DFT results

At the r2SCAN level, Cu4Zn5 [I4/mmm] shows a lattice parameter along the a axis of 8.148 Å, a c-axis lattice parameter of 3.439 Å, a density of 8.452 g/cc, an avg. NN distance rNN of 2.556 Å and a shortest interatomic distance of 2.552 Å. At the r2SCAN level, Ca2Ni4PAs3 [P-4m2] shows a lattice parameter along the a axis of 4.077 Å and a c-axis lattice parameter of 9.467 Å. At the r2SCAN level, Zn incorporated on the In sublattice (site 1 of 5) in Cu₁₁In₉ [P2/m, #10] (1 in 18) shows a lattice parameter along the a axis of 7.337 Å, a b-axis lattice constant of 4.323 Å, a c-axis lattice parameter of 10.35 Å, a ⟨dNN⟩ (dopant site, 12-fold coordination) of 2.830 Å and a relative variation of the volume per atom of -1.280 %. At the r2SCAN level, HgSnBi₂ [R3̄m, #166] shows a lattice parameter along the a axis of 4.404 Å, a c-axis lattice parameter of 21.70 Å, a density of 10.08 g/cc, an avg. NN distance rNN of 3.119 Å and a shortest interatomic distance of 3.119 Å. At the r2SCAN level, Zn incorporated on the Al sublattice in Ag₂GaAlSe₄ [I4̄, #82] (1 in 4) shows a lattice parameter along the a axis of 6.000 Å, a c-axis lattice parameter of 10.97 Å, a ⟨dNN⟩ (dopant site, 4-fold coordination) of 2.435 Å and a relative variation of the volume per atom of -0.121 %. At the r2SCAN level, ScTaAl4 [F-43m] shows a lattice parameter along the a axis of 7.350 Å. At the HSE06 level, Rb₂Na₃Br₅ [C2/m, #12] shows a lattice parameter along the a axis of 15.84 Å, a b-axis lattice constant of 4.539 Å, a c-axis lattice parameter of 11.36 Å, a density of 3.178 g/cc, an avg. NN distance rNN of 3.023 Å and a β (conventional cell) of 125.1 °. At the r2SCAN level, Sc incorporated on the Y sublattice (next to 1 Sn, 6 Y and 7 Zn) in Y₆Zn₅Sn [Immm, #71] (16.7% Sc) shows a lattice parameter along the a axis of 5.034 Å, a b-axis lattice constant of 7.119 Å, a c-axis lattice parameter of 15.15 Å, a ⟨dNN⟩ (dopant site, 14-fold coordination) of 3.238 Å and a relative variation of the volume per atom of -3.010 %. According to HSE06, S incorporated on the O sublattice in CaAu₂O₄ [I4₁/a, #88] (1 in 16) has a lattice parameter along the a axis of 6.107 Å, a c-axis lattice parameter of 10.19 Å, a ⟨dNN⟩ (dopant site, 2-fold coordination) of 2.243 Å and a relative variation of the volume per atom of 4.122 %. According to r2SCAN, P incorporated on the B sublattice in Rh₆BSn₄ [P6₃/mmc, #194] (1 in 4) has a lattice parameter along the a axis of 5.611 Å, a c-axis lattice parameter of 13.99 Å, a ⟨dNN⟩ (dopant site, 6-fold coordination) of 2.243 Å and a relative variation of the volume per atom of 1.690 %. At the r2SCAN level, Br substituting for P in chalcopyrite ZnSnP2 [I-42d] (1 in 16) shows a lattice parameter along the a axis of 5.693 Å, a c-axis lattice parameter of 11.44 Å, a ⟨dNN⟩ (dopant site, 4-fold coordination) of 2.784 Å and a relative variation of the volume per atom of 2.447 %. At the r2SCAN level, Sb incorporated on the Se sublattice in Zn₄S₃Se [P6₃mc, #186] (1 in 6) shows a lattice parameter along the a axis of 3.859 Å, a c-axis lattice parameter of 25.47 Å, a ⟨dNN⟩ (dopant site, 4-fold coordination) of 2.538 Å and a relative variation of the volume per atom of 0.972 %. At the PBEsol level, Hf₃TaMn₄ [P4/mmm, #123] shows a lattice parameter along the a axis of 3.092 Å, a c-axis lattice parameter of 12.41 Å, a density of 13.11 g/cc, an avg. NN distance rNN of 2.665 Å and a shortest interatomic distance of 2.627 Å. At the HSE06 level, RaGa₂SiSe₆ [P1, #1] shows a lattice parameter along the a axis of 6.541 Å, a b-axis lattice constant of 6.612 Å and a c-axis lattice parameter of 6.779 Å. At the r2SCAN level, Cu incorporated on the Mg sublattice in MgZr₂N₃ [Pnma, #62] (1 in 8) shows a lattice parameter along the a axis of 6.416 Å, a b-axis lattice constant of 4.529 Å, a c-axis lattice parameter of 9.578 Å, a ⟨dNN⟩ (dopant site, 6-fold coordination) of 2.384 Å and a relative variation of the volume per atom of 0.216 %. According to r2SCAN, Pt incorporated on the Pd sublattice (next to 8 Pd, 1 Ru and 5 Ti) in Ti₃RuPd₄ [P4/mmm, #123] (1 in 16) has a lattice parameter along the a axis of 3.183 Å, a c-axis lattice parameter of 11.88 Å, a ⟨dNN⟩ (dopant site, 14-fold coordination) of 2.885 Å and a relative variation of the volume per atom of 0.126 %. According to r2SCAN, ZrWSi [Pnma, #62] has a lattice parameter along the a axis of 6.959 Å, a b-axis lattice constant of 3.543 Å, a c-axis lattice parameter of 8.201 Å, a density of 9.958 g/cc, an avg. NN distance rNN of 2.602 Å and a shortest interatomic distance of 2.534 Å. At the r2SCAN level, Mg substituting for Na (site 1 of 3) in Na2ZrSe3 [C2/m] (1 in 12) shows a lattice parameter along the a axis of 6.959 Å, a b-axis lattice constant of 11.94 Å, a c-axis lattice parameter of 7.134 Å, a ⟨dNN⟩ (dopant site, 6-fold coordination) of 2.842 Å and a relative variation of the volume per atom of -2.088 %. At the r2SCAN level, InAl₂As₂Sb [I4̄m2, #119] shows a lattice parameter along the a axis of 4.230 Å and a c-axis lattice parameter of 17.97 Å. At the HSE06 level, Bi incorporated on the Si sublattice in melilite-type Sr₂ZnSi₂O₇ (1 in 8) shows a lattice parameter along the a axis of 8.050 Å, a c-axis lattice parameter of 5.285 Å, a ⟨dNN⟩ (dopant site, 4-fold coordination) of 2.073 Å and a relative variation of the volume per atom of 2.829 %. According to r2SCAN+rVV10, I substituting for Te (site 1 of 3) in Ta2Mo2Se5Te3 [P3m1] (1 in 9) has a lattice parameter along the a axis of 3.464 Å, a c-axis lattice parameter of 26.92 Å, a ⟨dNN⟩ (dopant site, 3-fold coordination) of 2.802 Å and a relative variation of the volume per atom of -0.030 %. At the r2SCAN level, CePdSb₂ [P4/nmm, #129] shows a lattice parameter along the a axis of 4.415 Å and a c-axis lattice parameter of 9.892 Å. At the PBEsol level, a thin (101̄1)-oriented layer of Co₂PdNi₂ (about 9 Å thick (on the ordered crystal's own axes)) shows a lattice parameter along the a axis of 2.539 Å, a b-axis lattice constant of 20.45 Å, an avg. NN distance rNN of 2.411 Å and a vertical height h between the lowest and highest atoms of 7.788 Å. According to r2SCAN, 2H delafossite AgAlO₂ has a lattice parameter along the a axis of 2.879 Å and a c-axis lattice parameter of 12.25 Å. Experimentally, AgAlO2 (P63/mmc) has a = 2.896, c = 12.219 Å (structure determination).